Computed values

With SevenNet-l3i5 (machine-learned potential), we obtain for Mo₄Cr₂Ta₃ in P3̄m1, #164 (+0.75% strain applied along the [11̄00] axis) a volume per atom of 15.8 Å^3/atom.
With rVV10, we obtain for CHF₃ in P6₃, #173 (at a pressure of 8 GPa) a volume per atom of 8.6 Å^3/atom.
Calculations on KScSSe in R3m with SevenNet-l3i5 (machine-learned potential) yield a volume per atom of 24.7 Å^3/atom.
Calculations on CaB₄O₇ in Cmcm, #63 (+2.4% (001) biaxial strain) with r2SCAN meta-GGA yield a volume per atom of 8.6 Å^3/atom.
With MACE-MPA-0 (machine-learned potential), we obtain for In₃Cd₇O₂ in Cmmm, #65 a volume per atom of 22.5 Å^3/atom.
With PET-OMat-S (machine-learned potential), we obtain for Mn₃STe₂ in Imm2, #44 (remark: not the ground state) a volume per atom of 28.4 Å^3/atom.
Experimentally, Pd2Si (P-62m) has a volume of 13.94 Å³/atom (diffraction). With MS-B86bl, we obtain for hexagonal Pd₂Si a volume per atom of 14.0 Å^3/atom.
With r2SCAN meta-GGA, we obtain for NbTiC in P3̄m1, #164 (P3̄m1 ordered phase, 12% dissimilar pairs) a volume per atom of 13.7 Å^3/atom.
With DFT (PBEsol), we obtain for Pd₂TiZrSi₂ in P4̄m2, #115 (P4̄m2 ordered phase, 100% dissimilar pairs) a volume per atom of 17.4 Å^3/atom.
With rev-vdW-DF2, we obtain for ZnYPSe in R3̄m, #166 a volume per atom of 23.0 Å^3/atom.
With r2SCAN+D3(BJ), we obtain for B₃N₂P in Fmm2, #42 (at a pressure of 2 GPa) a volume per atom of 10.9 Å^3/atom.
Calculations on Pb2Sn2CdS5 in R3m with DFT (PBEsol) yield a volume per atom of 23.7 Å^3/atom.
Calculations on Al₆N₅As in R3, #146 (+1% (0001) biaxial strain) with DFT (PBEsol) yield a volume per atom of 12.2 Å^3/atom.
Calculations on C₆H₂B₂Cl₂S₄ in P1̄, #2 (at a pressure of 2 GPa) with PET-MAD-S 1.6+D3(BJ) (machine-learned potential) yield a volume per atom of 15.2 Å^3/atom.
Calculations on C₃H₁₂AlN in R3m, #160 (at a pressure of 3 GPa) with r2SCAN+D3(BJ)-ATM yield a volume per atom of 7.8 Å^3/atom.
With r2SCAN meta-GGA, we obtain for MnTl₂F₄ in I4/mmm, #139 a volume per atom of 17.5 Å^3/atom.
In the lab, MnSO4 (Cmcm) shows a volume of 12.09 Å³/atom (diffraction). With MACE-MPA-0 (machine-learned potential), we obtain for α-MnSO₄ a volume per atom of 12.9 Å^3/atom.
With PET-OMat-S (machine-learned potential), we obtain for LuCu2Si in Cmcm (+1% biaxial strain in the (100) plane) a volume per atom of 15.8 Å^3/atom.
With DFT (PBEsol), we obtain for PdCo₃Mn in Imm2, #44 (-1.2% (010) biaxial strain) (remark: doubtful) a volume per atom of 11.1 Å^3/atom.
Calculations on Heusler ZrRh2Sn in Fm-3m with r2SCAN meta-GGA yield a volume per atom of 17.1 Å^3/atom.
Calculations on Sn₅GeN₈ in R3̄m, #166 with DFT (PBEsol) yield a volume per atom of 12.6 Å^3/atom.
With DFT (PBEsol), we obtain for Sr₅BaO₆ in C2/m, #12 a volume per atom of 17.5 Å^3/atom.
Calculations on AgSbH₆ in P4/mmm, #123 (P4/mmm ordered phase, 33% dissimilar pairs) with PET-OMat-S (machine-learned potential) yield a volume per atom of 13.4 Å^3/atom.
With r2SCAN meta-GGA, we obtain for GaAlCu₃NiHf₂ in P3m1, #156 (at a pressure of 5 GPa) a volume per atom of 14.2 Å^3/atom.